DFT results

crystal  symmetry  case  functional  remark  result  experimental value
H|Ge1Si1|H at +3% strain with 14.5×10¹² holes per cm²  -  -  VASP (PBE, rigid bands)  -  electric-field-induced band gap shift 23 meV; gate voltage -1.32 V; CET 1.70 nm  -
CaAc3H11  R3m, No. 160  -  r2SCAN meta-GGA  -  computed direct band gap 3.41 eV  -
Rh2Pt3Ga  P63/mcm  -  DFT (PBEsol)  -  formation enthalpy -0.21 eV/atom  -
dihafnium sulfide (Hf2S)  P63/mmc, No. 194  -  r2SCAN meta-GGA  -  volume 19.1 Å^3/atom  -
TaC/AlN/GaN structure under +0% strain with a 13-monolayer AlN barrier and In in channel plane 5  -  -  Ours   (LDA)  planes in order from the GaN  carrier density per unit area 26.7 10¹²/cm²; average potential barrier height 2.11 eV; minimum buckling height of the nitride planes 0.54 Å; electron gas depth 9.36 Å; energy spacing of the quantised sub-bands 0.837 eV  -
Gd3O4Br  R-3m, No. 166  -  BEEF-vdW  -  computed direct band gap 2.63 eV  -
MoTe2: monolayer MoTe2 with 1 N, 1 O and 1 H added, and 1 Mo removed, structure 5fe65c  -  -  Ours   (PBEsol)  -  ΔE vs. initial structure -2.65 eV  -
lithium-doped SnS with a dopant concentration of 10^18.7 cm⁻³, grown at 300 °C and anion share 0.5  -  -  Ours   (r2SCAN)  an upper limit  log10(compensating charge concentration [cm^-3]) 12  -
NaZn(CO3)(OH)  Pc, No. 7  -  r2SCAN meta-GGA  -  formation enthalpy -1.61 eV/atom  -
NV⁻ in diamond (ε = (−1.5, +1.5, 0)%, [¹³C] = 3.55%)  -  -  r2SCAN broken-symmetry total energies  -  singlet–triplet gap (ES − ET) 0.25 eV  -
La2TeI2  R-3m, No. 166  -  vdW-DF3-opt2  -  formation enthalpy -1.52 eV/atom  -
(111) MgPdPt surface  Cmmm, No. 65  -  r2SCAN meta-GGA  -  specific surface energy 1.60 J m-2  -
CsPb2Cl9  P63/mmc, No. 194  -  r2SCAN+rVV10  -  computed bandgap 1.37 eV  -
(0001) PtPo2 surface  P-3m1, No. 164  -  r2SCAN+rVV10  -  E_vac − EF 4.21 eV  -
NiCuAl2  Fm-3m  -  DFT (PBE)  -  formation enthalpy -0.44 eV/atom  -
Si: silicon with 3 B added and 1 Si removed, in charge state −1, structure 60b70d  -  -  Ours   (PBEsol)  -  ΔE vs. initial structure -0.14 eV  -
Cs2NaInF6 doped with trivalent chromium  -  -  Ours   and PySCF (periodic CASCI)  -  E(²E) 1.949 eV; E_abs(⁴A_2 → ⁴T_2) 1.819 eV; Eem 1.292 eV  -
NiHfF8  C2/m, No. 12  -  HSE06 hybrid DFT  -  computed direct band gap 2.46 eV  -
NiThN2  P-421m, No. 113  -  r2SCAN meta-GGA  -  calculated density 10.29 g/cm³; E_compound − E_competing phases 24 meV atom⁻¹; cohesive energy per atom 6.11 eV/atom; total DOS at the Fermi energy 0.18 per eV per atom  -
Cd4P2Cl3  Pa-3, No. 205  -  r2SCAN+rVV10  -  formation enthalpy -0.80 eV/atom  -
vacancy-ordered double perovskite cesium platinum iodide  -  -  HSE06 hybrid DFT  -  computed bandgap 1.15 eV  optical gap = 1.3 eV (powder, UV-vis-NIR with integrating sphere)
GaP doped to 10^17.1 cm⁻³ with zinc, grown at 700 °C in 10^−2 bar of hydrogen with the anion chemical potential a fraction 0.55 of the way from the anion-poor to the anion-rich limit, and subsequently annealed at 500 °C  -  -  HSE (33% exact exchange) defect energies in mass action  an upper limit  log10(compensating charge concentration [cm^-3]) 12  -
Ba2LaPt2  P-3m1, No. 164  -  DFT-LDA  -  formation enthalpy -0.78 eV/atom  -
bismuth oxytelluride (Bi2O2Te)  I4/mmm, No. 139  -  r2SCAN meta-GGA  -  calculated density 9.41 g/cm³; E_compound − E_competing phases -9 meV atom⁻¹; cohesive energy per atom 3.44 eV/atom  -
niobium oxytrichloride (NbOCl3)  Cc, No. 9  (010) surface plane  r2SCAN+rVV10  -  ionization energy 8.21 eV  -
AuIn2 (C1) system at a degree of In richness of 0.2  -  -  DFT (PBE)  -  average work function 4.10 eV; spread of the work function Φ 142 meV; mean surface stress τ 0.604 N/m  -
ScTi10As12  R3m, No. 160  -  r2SCAN meta-GGA  -  volume 18.0 Å^3/atom  -
RhVO4  Cmcm  -  r2SCAN meta-GGA  -  formation enthalpy -1.86 eV/atom  -
NaLaSiSe4  P21  -  r2SCAN+rVV10  -  formation enthalpy -1.41 eV/atom  -
PdO2  P-3m1  -  rev-vdW-DF2  -  computed bandgap 0.89 eV  -
RhSn  Pnma  no spin  r2SCAN meta-GGA  -  formation enthalpy -0.49 eV/atom  -
NaBiO3  Cmcm  -  r2SCAN meta-GGA  -  calculated density 7.05 g/cm³; E_compound − E_competing phases 46 meV atom⁻¹; cohesive energy per atom 3.59 eV/atom  NaBiO3 (R-3): density = 6.5 g/cm³ (given as relative density)